Computed values

Within HSE, Ca2Zr3O8 in C2/m is found to have a formation energy of -3.43 eV per atom.
RbCd4As3 in R-3m was studied in r²SCAN, where its volume equals 27.3 Å³ per atom. In the lab, RbCd4As3 (R-3m) shows a volume of 26.70 Å³/atom (200 K, diffraction).
Ni5Os2 in C2/c was studied in r²SCAN, where its magnetic moment equals 0.00 μB per atom.
Zr2ZnN in Cmcm was studied in r2SCAN, with independent particles, where its film's extinction coefficient k at 248 nm equals 1.72 and its film's refractive index n at 248 nm equals 2.26.